BiSb3Se6 (Pm) by PET-MAD-S 1.6+D3(BJ) (machine-learned potential) → V/N 27.5 Å³/atom
BeCd4Te5 (R3m), uniaxial strain ε = +2% along [0001] by DFT-PBEsol → V/N 31.9 Å³/atom
TlIrZrMg (F-43m) by SCAN → directional harmonic mean hole mass ⟨1/m_h*⟩⁻¹ 0.480 m_0
GaHg2CuSe4 (I-4), +1.5% [110]/[001] shear strain by DFT-r2SCAN (remark: without LO-TO splitting) → ω_max(Γ) 239 cm⁻¹
Ga2Cu2ScY (P-3m1) by DFT-PBEsol → product of resistivity and electron mean free path in the ab plane 16.75 10⁻¹⁶ Ω m², ρ_0 × λ (∥ c) 14.20 10⁻¹⁶ Ω m², Poisson's ratio (Voigt–Reuss–Hill average) 0.239, polycrystalline longitudinal sound velocity 5.301 km/s, transverse elastic wave velocity in the polycrystal 3.103 km/s, Debye temperature derived from elastic moduli 395.8 K
Ca5TeSe4 (Immm), at 1.5 GPa by DFT-PBEsol → V/N 25.7 Å³/atom
Zn5Ca3S5Se3 (P3m1) by DFT (LDA) → V/N 23.4 Å³/atom
Ca3As2P (P-62m), uniaxial strain ε = +1.5% along [0001] by DFT-r2SCAN → average strain perpendicular to the loading direction -0.266 %
Al2GaIn3Sb6 (Pmm2) by SevenNet-0 (machine-learned potential) → V/N 33.3 Å³/atom
rhombohedral perovskite NbKO3 by PET-OMat-S (machine-learned potential) → V/N 13.7 Å³/atom [observed: NbKO3 (P4mm): volume 12.98 Å³/atom (diffraction)]
CdLa2Ba (P4mm) by DFT-r2SCAN → formation energy from the elements -0.13 eV/atom
Pd2Ag3 (C2/m) by DFT-HSE06 → V/N 16.5 Å³/atom
Ta3Nb2Ag (P4/mmm) by DFT-PBEsol → resistivity ρ at 300 K 31.4 μΩ cm
ZnMnTe2 (P-4m2) by rVV10 → formation energy from the elements -0.19 eV/atom
SbNO (Cc), biaxial ε_∥ = -0.5%, (001) plane by DFT-HSE06 (remark: without LO-TO splitting) → ω_max(Γ) 926 cm⁻¹
CoRhBaAs2 (I-4m2) by DFT-PBEsol → bulk modulus K 85 GPa